Computed values

ScTaCl8 in P2, +1% biaxial strain in the (001) plane
functional: optB88-vdW
calculated minimum direct energy gap: 2.086 eV

ZnSiO3 (zinc metasilicate) in Ibam, started as Ibam
functional: SevenNet-0 (machine-learned potential)
E_form: -2.28 eV atom⁻¹
lab value: ZnSiO3 (phase not stated): formation enthalpy = -294.6 kcal/mol, or -2.555 eV/atom (298 K)

InGaAl2N4 in P-42m
functional: WC
E_form: -0.80 eV atom⁻¹

RuNiSi4 in P4/mmm, +1.5% biaxial strain in the (110) plane
functional: DFT (PBE)
volume: 14.4 A^3/atom

Ta3WMo4N4 in P4mm, +1.5% biaxial strain in the (001) plane
functional: DFT (PBEsol)
volume: 12.3 A^3/atom

Na3SbNi2O6 in C2/m
functional: r2SCAN meta-GGA
magnetic moment per atom: 0.33 Bohr magnetons per atom

InSbSe2Te, sheet
functional: PW91
remark: doubtful
ionization energy: 5.62 eV

RhIr3O8 in Cmmm
functional: MS2
density of states N(E) averaged over approximately E_F ± 0.4 eV: 0.456 states/eV per atom

HfNb2O6 in I4/mmm
functional: MACE-MPA-0 (machine-learned potential)
volume: 10.8 A^3/atom

cotunnite-type SnCl2 in Pnma, +3% biaxial strain in the (100) plane
functional: rev-vdW-DF2
lattice parameter along the a axis: 7.521 Å
b-axis length: 4.514 Å
unit-cell edge length c: 9.463 Å
density: 3.920 g cm⁻³
average nearest-neighbor distance: 2.734 Å
shortest Sn nearest-neighbour distance: 2.688 Å
lab value: SnCl2 (Pnma): a = 7.793, b = 4.43, c = 9.207 Å (diffraction, on the paper's own axes); unstrained SnCl2 (orthorhombic, Pnma): density = 3.95 g/cm³ (298 K)

Al4AsPSb2 in Pm, at 1.5 GPa
functional: HSE06@PBE
calculated minimum direct energy gap: 1.345 eV

Mg2TiSiO6 in R3, +3% uniaxial strain along [0001], other dimensions held
functional: DFT (PBE)
average nearest-neighbor distance: 1.883 Å
shortest Ti nearest-neighbour distance: 1.906 Å
maximum first-shell bond length around titanium: 2.065 Å

K2TaNbS6 in Fm-3m
functional: DFT (PBE)
total-energy difference E − E_Pmm2: 19.94 meV per atom

SbVSe4, ultrathin sheet
functional: DFT (PBE)
E_form: -0.40 eV atom⁻¹

Co4Pd3Ni in Amm2
functional: EAM (force field)
K_0: 175 GPa

PbAl2ZrO6 in R32
functional: SevenNet-0+D3(BJ) (machine-learned potential)
E_form: -2.66 eV atom⁻¹